Calculated properties

| compound | space group | theory | result | measured |
|---|---|---|---|---|
| A-type Eu₂O₃ | - | r2SCAN | V/N 14.3 Å³/atom | Eu2O3 (Ia-3): volume = 16.05 Å³/atom (diffraction) |
| Mg8PdIn2 | Immm | r2SCAN | reflectivity (450 nm) 77 %; reflectivity (550 nm) 76 %; reflectivity (633 nm) 75 %; reflectivity (650 nm) 74 % | - |
| monoclinic KVP₂O₇ | P2₁/c | HSE06 | calculated E_gap 3.23 eV | - |
| cubic Ti₂ReOs | Fm3̄m | r2SCAN | reflectance dip wavelength 470 nm; reflectivity at the dip 50 % | - |
| C16H20CoMo6N6O22 | P-1 | r2SCAN+rVV10 | Vzz at the Co nucleus -10.7 ×10²¹ V/m²; cobalt electric field gradient (EFG) asymmetry parameter 0.93; magnitude of the Co quadrupole coupling constant 109 MHz; highest NQR transition frequency for Co 21.1 MHz | - |
| rhombohedral Li₂CrPoO₆ | R3 | r2SCAN | ab-plane effective electron mass 4.2 mₑ; electron m* (∥ c) 3.4 mₑ | - |
| monoclinic C₈H₁₅Cl₃N₂O₄ | P2₁ | r2SCAN+rVV10 | V/N 9.6 Å³/atom | - |
| trigonal PdPtAg | P3m1 | r2SCAN | calculated E_gap 0.00 eV | - |
| hexagonal Hf₃Zr₃NiBi₂ | P6̄2m | r2SCAN | density of states at the Fermi level with spin-orbit coupling 0.63 per eV per atom | - |
| tetragonal ordered Ta₀.₅Nb₂.₅Ir | P4̄m2 | r2SCAN | Ta 5d PDOS at EF (states/eV/Ta atom) 0.39; Nb 4d PDOS at EF (states/eV/Nb atom) 0.51; Ir 5d PDOS at EF (states/eV/Ir atom) 0.30 | - |
| cubic Ba₃Ni₄In₄ | I4̄3m | r2SCAN | incompressibility 56 GPa | - |
| CaPa(PO4)2 | P-1 | HSE06 | calculated minimum direct energy gap 3.11 eV | - |